First-principles data

Compound  Symmetry  System  Theory  Remark  Result  experiment
AgSbO2  C2/c, monoclinic  lattice parameters set to NaSbO2 values  DFT-PBEsol  -  calculated band gap Eg 0.9 eV  -
Sc3Se2S2  C2/m, monoclinic  -  N12  -  E_f -1.7 eV/atom  -
ordered Sn0.5Ge0.25Si0.25  Pmm2, orthorhombic  (001) plane strained biaxially by +1.5%, remaining dimensions unchanged  DFT (r2SCAN)  -  avg. NN distance rNN 2.587 angstrom; smallest first-neighbour distance of tin 2.635 angstrom; largest Sn–ligand distance in the first coordination shell 2.797 angstrom  -
BiGaO3  Cm, monoclinic  under 9 GPa  DFT (r2SCAN)  -  min. optical phonon freq. at Γ (imag. as negative) 56.96 1/cm; mean high-frequency relative permittivity 5.404; polarization-averaged long-wavelength refractive index 2.325  -
Ga2InAs3  P3m1, trigonal  -  GFN1-xTB (tight binding)  -  volume 25 Å^3/atom  -
ordered Ba0.5Sr0.25Ca0.25Se  P2/m, monoclinic  -  DFT (r2SCAN)  without LO-TO splitting  top zone-centre optical mode 184 1/cm  -
Mo8CrW  P-1  -  DFT (r2SCAN)  -  volume 15 Å^3/atom  -
ScZr2N  Cmmm  -  hybrid DFT (HSE06)  -  N(E) within ~0.2 eV of EF 0.555 states/eV per atom; mean carrier speed at the Fermi energy 4.474 10⁵ m/s; Hill shear modulus 32.81 GPa; polycrystalline Young's modulus (Hill) 89.79 GPa; νH 0.368; vL (polycrystal) 5.347 km/s  -
ordered MgBr0.5I1.5  Pm, monoclinic  uniaxial strain ∥ [010]: +1.5%  MACE-MPA-0+D3(BJ) (machine-learned potential)  -  min. optical phonon freq. at Γ (imag. as negative) 61.77 1/cm  -
In2Ga3P3Se3  Pmm2, orthorhombic  -  MACE-MPA-0 (machine-learned potential)  without LO-TO splitting  top zone-centre optical mode 341 1/cm  -
CaN2Cl2  C2/m, monoclinic  -  r2SCAN+rVV10  doubtful  hole effective mass (harmonic mean over directions) 4.477 m₀  -
Ti2GeSSe5  P3m1  -  DFT (r2SCAN)  doubtful: it includes the strain energy of another functional's geometry  E_f -0.9 eV/atom  -
LiYPtPb  F-43m  -  MS2  -  volume 19 Å^3/atom  -
CuInSb  P4/nmm, tetragonal  -  DFT (r2SCAN)  doubtful  ωp (basal plane) 7.522 eV; c-axis unscreened plasma energy 6.599 eV  -
TlZnInI2Br4  C2, monoclinic  -  PET-OMAD-S+D3(BJ) (machine-learned potential)  -  min. optical phonon freq. at Γ (imag. as negative) 24.70 1/cm  -
SiS2  P3221, trigonal  -  DFT (r2SCAN)  -  crystallographic density Dx 2.354 g cm⁻³; avg. NN distance rNN 2.140 angstrom; a 5.755 angstrom; c-axis lattice parameter 6.804 angstrom; ⟨d⟩ from the S site to its 2 NNs 2.142 angstrom  SiS2 (Ibam): density 2020 kg/m³ (298 K)
TaMoRhPt  Pmmm, orthorhombic  -  RPA@r2SCAN  -  E_f -0.5 eV/atom  -
CuCdGaS3  Cm, monoclinic  -  DFT (r2SCAN)  without LO-TO splitting  top zone-centre optical mode 371 1/cm  -
Hg3ZnSTe3  R3m  +1.2% biaxial strain in the (11-20) plane  DFT (r2SCAN)  -  volume 32 Å^3/atom  -
NaCl-type MgTe  -  (001) plane strained biaxially by +1.5%, remaining dimensions unchanged  r2SCANh  -  calculated direct gap Eg,dir 3.163 eV  unstrained MgTe (F-43m): band gap 3.5 eV (quoted in the Experimental column of Table 1)
Al2Ga3BP6  Pmm2  -  DFT-PBEsol  -  calculated direct gap Eg,dir 0.651 eV  -
AlBN2  P3m1  at 4 GPa  hybrid DFT (HSE06)  -  calculated direct gap Eg,dir 6.716 eV  -
LaOH  R-3m  on the lattice of AcOH  DFT (r2SCAN)  -  static dielectric constant 21  -
BeMg3SeTe2S  Cm  -  DFT (r2SCAN)  -  highest Γ-point phonon frequency of the simulation cell 445.6 1/cm  -